Q: What does r2SCAN+rVV10 give for B2S2O9 (space group C2)?
A: The shear modulus is 41.7 GPa, the Young's modulus is 93.9 GPa, the Poisson ratio is 0.13, the density is 2.81 g/cm³, the hydrostatic bulk modulus is 29.3 GPa and the universal anisotropy index is 2.9.

Q: What does HSE06 hybrid DFT give for SrFe(AsO4)2 (space group C2/m)?
A: The calculated least direct gap is 1.68 eV.

Q: What does r2SCAN meta-GGA give for NbCoGe (space group F-43m)?
A: The energy of formation is -0.51 eV per atom.

Q: What does r2SCAN meta-GGA give for Ir2Al8Ge (space group C2/m)?
A: The elastic constant (C44) is 83.5 GPa, the elastic constant (C55) is 86.9 GPa, the elastic constant (C66) is 79.8 GPa, the elastic constant (C15) is 3.5 GPa, the elastic constant (C25) is -11.1 GPa and the elastic constant (C35) is 6.4 GPa.

Q: What does r2SCAN meta-GGA give for YAu2Sn (space group Fm-3m)?
A: The absorption of a small sphere in water (400 to 700 nm) is 22 μm²/μm³ and the absorption of a small sphere in water (700 to 1350 nm) is 2.9 μm²/μm³.

Task: estimate the r2SCAN meta-GGA result for RhPt3Al2 (space group Pmc21).
Answer: resistivity times mean free path along worst axis 25.2 ×10⁻¹⁶ Ω m²

Task: estimate the r2SCAN+U+rVV10 result for V3OF11 (space group P1).
Answer: magnetisation 0.13 T

Q: What does r2SCAN meta-GGA give for MoPd4Pt (space group P2/m)?
A: The mean interband ε2 from 800 to 2500 nm is 74.

Q: What does r2SCAN meta-GGA give for SrGeN2 (space group P21/c)?
A: The electron mass (at 8° from the normal to the ab plane) is 0.30 m_e, the electron mass (at 8° from a) is 0.33 m_e and the electron mass (along b) is 0.36 m_e.

Task: estimate the r2SCAN+U result for La2TiVO6 (space group P21/c).
Answer: elastic constant (C46) 3.0 GPa

Task: estimate the r2SCAN meta-GGA result for Y3CoAl3Ge2 (space group P-62m).
Answer: volume 19.1 Å³ per atom

Task: estimate the r2SCAN meta-GGA result for InTi4N2S (space group P-6m2).
Answer: resistivity times mean free path along worst axis 23.1 ×10⁻¹⁶ Ω m²

Q: What does r2SCAN meta-GGA give for Sc3ZrZn8 (space group P3m1)?
A: The bulk modulus is 95 GPa.

Task: estimate the r2SCAN meta-GGA result for Gd2Rh2Cd (space group Immm).
Answer: electrons per atom (filled shells, Cd 4d) 9.9 and band centre from the Fermi level (filled shells, Cd 4d) -9.08 eV

Task: estimate the r2SCAN+rVV10 result for C11H10BrN3O (space group P-1).
Answer: nearest neighbours (C–H) 1.08 Å, nearest neighbours (C–O) 1.23 Å, nearest neighbours (N–N) 1.29 Å, nearest neighbours (C–N) 1.35 Å, nearest neighbours (C–C) 1.39 Å and nearest neighbours (C–Br) 1.90 Å

Q: What does r2SCAN meta-GGA give for V8Cr2Ir (space group C2/m)?
A: The elastic constant (C11) is 311 GPa, the elastic constant (C12) is 186 GPa, the elastic constant (C13) is 194 GPa, the elastic constant (C22) is 310 GPa, the elastic constant (C23) is 197 GPa and the elastic constant (C33) is 299 GPa.

In experiments on C9H20Br5N (I-4), the volume is 11.64 Å³/atom (123 K, diffraction).
Q: What does r2SCAN+rVV10 give for C9H20Br5N (space group I-4)?
A: The volume is 11.4 Å³ per atom.

Q: What does r2SCAN meta-GGA give for La2IrSi (space group P21/m)?
A: The mean interband ε2 from 800 to 2500 nm is 28.

Task: estimate the r2SCAN meta-GGA result for TaPd5Al (space group P4/mmm).
Answer: shear modulus 75.2 GPa, Young's modulus 199 GPa, Poisson ratio 0.32, density 11.3 g/cm³, hydrostatic bulk modulus 183 GPa and universal anisotropy index 0.23

Q: What does r2SCAN meta-GGA give for Y2PtGa2 (space group C2/m)?
A: The interband ε2 (3 eV) is 9.4 and the interband ε2 (5 eV) is 9.0.

Q: What does r2SCAN meta-GGA give for CaLa6Mg5 (space group Cmmm)?
A: The states at the Fermi level is 1.02 per eV per atom.

Experimentally, Ho4GaSbS9 (Aea2) has a density of 5.874 g/cm³ (orthorhombic, calculated from X-ray cell).
Task: estimate the r2SCAN meta-GGA result for Ho4GaSbS9 (space group Aea2) (remark: 4f levels left out).
Answer: energy above hull 0.0 meV/atom, density 5.81 g/cm³ and formation energy with spin-orbit coupling -1.794 eV/atom

Task: estimate the r2SCAN meta-GGA result for Mg5Si3 (space group I4/mcm).
Answer: absorption of a small sphere in water (400 to 700 nm) 8.2 μm²/μm³ and absorption of a small sphere in water (700 to 1350 nm) 4.7 μm²/μm³

Task: estimate the r2SCAN+rVV10 shifted to the HSE06 gap result for CdC2H3PO3·H2O (space group Pmn21).
Answer: onset of direct absorption at 1 per μm 5.50 eV, calculated onset above band gap 0.03 eV, onset of direct absorption at 10 per μm 5.58 eV, direct absorption at 589 nm 0.00 per μm and efficiency of an ideal solar cell 0.5 μm thick by direct absorption 0.0 %